DFT results

compound & space group & system & functional & mean atomic volume [Å³/atom] & lab value \\
\hline
beta-Ga2Se3 & Cc & - & OFR2 & 24 & volume = 24.56 Å³/atom (diffraction) \\
tetragonal NbRh$_2$Hg & I4/mmm & (001)-plane biaxial strain: +1% & DFT (PBEsol) & 16 & - \\